Crystal	Space group	Case	experiment	Functional	Remark	Result
NbMoSe₄	Cm	-	-	r²SCAN+D3(BJ)	-	unit-cell parameter a 12.80 Å; b 3.389 Å; c 5.873 Å; density 6.658 g/cc; average nearest-neighbor distance 2.546 Å; lattice angle β of the conventional cell 98.86 deg
CdS	P63/mmc	+1% uniaxial strain along [11-20]	unstrained CdS (phase not stated): refractive index 2.51 (at 589 nm, hexagonal form); unstrained CdS (wurtzite, P63mc): electronic permittivity 5.2 (averaged)	DFT (PBEsol)	doubtful	mean clamped-ion dielectric constant 9.912; static refractive index n(0) averaged over directions 3.148
Hf₃SiO₈	Immm	-	-	DFT (PBEsol)	-	computed minimum direct band gap 2.757 eV
ordered In₀.₅Ga₀.₅N	P3m1	under biaxial strain of +2% in the (0001) plane	-	DFT (PBEsol)	-	ε_zz (z normal to the (0001) plane) -1.200 %
ordered Hf₀.₂₅Ti₀.₇₅Si₂	Imm2	-	-	DFT (PBEsol)	doubtful: it includes the strain energy of another functional's geometry	formation energy -0.7 eV atom⁻¹
MnFeCo₆	P4/mmm	under biaxial strain of -0.8% in the (110) plane	-	vdW-DF-cx	doubtful	computed bandgap 0.0 eV
Na₂H₆SeSO₁₀	P1	-	-	rev-vdW-DF2	doubtful	hole effective mass m_h* harmonically averaged over directions 7.978 m0
CuAu-ordered AlInAs2	P-4m2	-	-	DFT (PBEsol)	-	hole effective mass m_h* harmonically averaged over directions 0.111 m0
Ag5CuIn2	Pm	-	-	PET-MAD-S 1.6 (machine-learned potential)	-	B_0 83 GPa
ordered Ba₀.₅Sr₀.₅FCl	Imma	uniaxially strained by -0.5% along [010]	-	r²SCAN+D4	-	hole effective mass m_h* harmonically averaged over directions 1.913 m0
rock salt titanium nitride	Fm3̄m	-	-	LAK	-	density of electronic states g(E) within roughly 0.4 eV on either side of the Fermi level 0.425 states/eV per atom
high quartz (silica)	-	-	volume 13.23 Å³/atom (diffraction)	PBE+D3(BJ)	-	V/N 14 A^3/atom
InSbSe₂Te	R3m	-	-	PBE+D3(BJ)	-	V/N 27 A^3/atom
Ga2AlBN4	Pm	-2% biaxial strain in the (001) plane	-	GW (G0W0@PBE)	-	computed minimum direct band gap 3.544 eV
LaVSe₄	P6̄m2	-	-	PBE+D3(BJ)	-	computed bandgap 0.0 eV
Cs2RbGe3I9	P-3m1	-	-	r2SCAN meta-GGA	-	computed bandgap 0.6 eV
SrAl₂ZrO₆	P4/mmm	-	-	HSE06@PBE	-	computed bandgap 3.7 eV
D022 titanium trialuminide	-	-	-	PW91	-	V/N 16 A^3/atom
HfZrSe4	Pc	+2% biaxial strain in the (010) plane, other dimensions held	-	HSE06@PBE	-	computed minimum direct band gap 1.982 eV
zirconium molybdate	-	2D sheet	-	r2SCAN meta-GGA	-	effective mass of electrons 0.66 m0
4H-silicon carbide	P6₃mc	under biaxial strain of +1.2% in the (0001) plane	unstrained SiC (cubic, F-43m): smallest direct gap 6.0 eV (300 K)	HSE06@PBE	-	computed minimum direct band gap 4.414 eV
Hf₃S₅Se	P3m1	-	-	PET-OMat-S+D3(BJ) (machine-learned potential)	without LO-TO splitting	highest phonon wavenumber at q = 0 (without LO–TO splitting) 332 cm^-1
YScAlInN4	Cm	-2.4% uniaxial strain along [001]	-	rSCAN	-	hole effective mass m_h* harmonically averaged over directions 0.671 m0
Na2O	Pn-3m	on the lattice of Ag2O	-	RPBE	without LO-TO splitting	highest phonon wavenumber at q = 0 (without LO–TO splitting) 501 cm^-1
AlGa₂P₂As	Imm2	-	-	DFT (PBE)	-	hole effective mass m_h* harmonically averaged over directions 0.210 m0
Sn₃Pb₃Si₂	P3m1	-	-	DFT (PBE)	-	formation energy 0.3 eV atom⁻¹
Ag4BN2Cl	P4/mmm	-	-	optB88-vdW	-	V/N 17 A^3/atom
ordered CsCl₀.₅Br₀.₅	P4/mmm	under biaxial strain of -3% in the (001) plane	-	PBEsol+D3(BJ)	-	effective mass of electrons 0.47 m0
LiSb₂GaSe₅	P3m1	-	-	PBE+D3(BJ)	-	V/N 23 A^3/atom
wurtzite aluminum arsenide	P6₃mc	-	AlAs (zincblende, F-43m): bulk modulus 74.4 GPa	PBE+D3(BJ)	-	B_0 73 GPa
Mg2TiO4	P-3m1	-	Mg2TiO4 (Fd-3m): formation enthalpy -2165 kJ/mol (298 K)	MACE-MPA-0 (machine-learned potential)	-	formation energy -2.9 eV atom⁻¹
ReCoCuPb	F4̄3m	-	-	MACE-MPA-0 (machine-learned potential)	-	elastic tensor component C11 164.2 GPa; elastic tensor component C12 179.1 GPa; elastic tensor component C44 -196.2 GPa